(100)-oriented SnPb3Se2Te2 surface [C2/m], 7.2 Å thick by GGA-PBEsol → ionization potential 4.00 eV
Sn2SO3 [R-3m] by r2SCAN meta-GGA → lattice constant a 6.727 Å, lattice constant c 15.20 Å
Mg3ZnO4 [Pmm2], neutral O vacancy (site 1 of 4), under +0.75% of biaxial strain in the (010) plane ({0001} on the underlying hexagonal axes), 32-atom cell by HSE06@PBE → calculated widest gap near the Fermi level 2.553 eV, calculated gap between filled and empty levels 2.553 eV
Pt4AlGa7 [P-43m] by MACE-MPA-0 (machine-learned potential) → transverse speed of sound in a polycrystal 1.344 km/s, elastic Debye temperature 173.2 K
Ti2TaMo3 [Cmmm] by PET-OMAD-S (machine-learned potential) → volume 15.7 Å³/atom
(100)-oriented Ga4AlSb5 surface [Imm2], 8.7 Å thick by DFT-LDA → calculated smallest direct gap 0.586 eV [observed: Al0.2Ga0.8Sb (alloy, F-43m): band gap 0.94 eV (300 K, cast ingot, p-type 8.6e17 to 2.8e18 cm-3, optical)]
Al3GaTe2SeS, two-dimensional crystal by PBE0@PBE → calculated band gap 3.08 eV
(100)-oriented platinum digermanide surface [Pnnm], 11.5 Å thick by rSCAN → calculated band gap 0.00 eV [observed: bulk PtGe2 (Pnnm): band gap 0 eV (metallic, no gap)]
Al6P2As3Sb [Cm] by GGA-PBE (remark: doubtful: it includes the strain energy of another functional's geometry) → formation energy -0.48 eV/atom
(001)-oriented RuCoAl surface [Cmcm], 6.4 Å thick by GGA-PBEsol → work function 4.83 eV
(010)-oriented WTiSi2 surface [P-6m2], 8.9 Å thick by PET-OMAD-S (machine-learned potential) → surface energy 2.23 J/m2
NaCl-type lithium hydride by PBEsol+D3(BJ) → calculated widest gap near the Fermi level 2.921 eV, calculated gap between filled and empty levels 2.921 eV
aluminium by DFT-LDA → density of states within about 0.2 eV of the Fermi level 0.399 states/eV per atom, mean Fermi velocity 14.36 10⁵ m/s
Li3BN2 [P4_2/mnm], Zn incorporated on the B sublattice, 1 out of 4 by GGA-PBEsol → substitution energy 5.06 eV
sodium bismuth disulfide [R-3m] by PBE+D3(BJ) → calculated smallest direct gap 1.608 eV [observed: NaBiS2 (alloy, Fm-3m): band gap 1.4 eV (nanostructure, optical absorption)]
Ga6PN2As3 [P31m] by GGA-PBEsol (remark: doubtful: it includes the strain energy of another functional's geometry) → formation energy -0.20 eV/atom
1T-titanium(IV) selenide, two-dimensional crystal, 2 layers thick by r2SCAN+rVV10 → density of states within about 0.2 eV of the Fermi level 0.226 states/eV per atom
Ga [Cmce], (010) surface, 7.7 Å film by MS2 (remark: doubtful) → density of states within about 0.2 eV of the Fermi level 0.429 states/eV per atom
BaPbTi2O6 [P4mm] by GGA-PBEsol → lattice constant a 5.552 Å, lattice constant c 4.102 Å
LiCl [Immm], Se substituting for Cl, under +1.5% of biaxial strain in the (110) plane, 1 in 27 by GGA-PBEsol → lattice constant a 3.560 Å, lattice constant b 3.632 Å, lattice constant c 5.137 Å, mean distance from the doped site to its 6 nearest neighbours 2.632 Å, change in volume per atom -0.071 %
NiFe, (101) slab, around 10 Å in thickness by GGA-PBEsol → density of states within about 0.2 eV of the Fermi level 0.884 states/eV per atom, spin polarisation near the Fermi level -56.34 %, largest spin moment on one atom 2.728 μB
GeSi11 [P3m1] by GGA-PBE → lattice constant a 3.873 Å, lattice constant c 19.18 Å
Bi5SbTe9 [Cm] by HSE06@PBE → calculated band gap 0.49 eV
elemental tantalum, (111) slab, ~10 Å thick, outermost Ta replaced by Fe by GGA-PBE (remark: doubtful) → work function 4.21 eV